Computed values

Formula & Symmetry & Case & observed & Theory & Remark & Bulk resistivity at room temperature [micro-ohm cm] \\
\hline
tetragonal MgYLa₂O & P4/mmm & - & - & r²SCAN & - & 49 \\
Mg2Rh6C & Fm-3m & - & - & GGA-PBEsol & - & 14 \\
trigonal VNb₃C₂N₂ & P3m1 & - & - & r²SCAN & - & 39 \\
orthorhombic TaNb₂HfN₄ & Pmm2 & - & - & GGA-PBEsol & - & 26 \\
tetragonal Ti₂Nb₂C₃ & I4/mmm & on the lattice of Ti2W2C3 & - & r²SCAN & - & 28 \\
Sr2LaAl9 & R-3m & on the lattice of Ca2LaAl9 & - & r²SCAN & - & 31 \\
hexagonal Zr₆Ga₂Al & P6̄2m & - & - & r²SCAN & - & 114 \\
tetragonal SrMgZnIn₂ & I4̄m2 & - & - & r²SCAN & - & 19 \\
ScZr3 & Pmm2 & - & - & r²SCAN & - & 58 \\
monoclinic WV₂N & C2/m & - & - & r²SCAN & - & 26 \\
cubic dizirconium carbide & - & - & - & r²SCAN & - & 21 \\
tetragonal LaCuAl₃ & I4mm & - & - & GGA-PBEsol & - & 13 \\
rhombohedral HfZrCSe & R3m & on the lattice of HfZrCS & - & GGA-PBEsol & doubtful & 25 \\
tetragonal BaZn₄Ge₂Si & P4/mmm & - & - & GGA-PBEsol & - & 32 \\
trigonal Ti₃Ta₃C₄Si₂ & P3m1 & - & - & r²SCAN & - & 28 \\
tetragonal Si₃C & P4̄m2 & +0.8% biaxial strain in the (001) plane & - & GGA-PBEsol & doubtful & 55 \\
MnP-type tungsten phosphide & - & +2% uniaxial strain along [100] & unstrained WP (orthorhombic MnP-type (B31), Pnma): resistivity 40 μΩ cm (single crystal, 295 K, four-probe resistivity) & GGA-PBEsol & - & 36 \\
YRhZn & Cmcm & - & - & r²SCAN & - & 25 \\
orthorhombic BaAl & Imma & - & - & GGA-PBEsol & - & 50 \\
tetragonal ScPd₂Cu & I4/mmm & - & - & GGA-PBEsol & - & 7 \\
tetragonal CaCu₂Ge₂ & I4/mmm & - & - & GGA-PBEsol & - & 10 \\
Mg3IrGa3Ge2 & P-62m & - & - & GGA-PBEsol & - & 19 \\
HfMoCN & P31m & - & - & GGA-PBEsol & - & 106 \\
trigonal Ta₂W₃C₂N₃ & P3m1 & - & - & GGA-PBEsol & - & 32 \\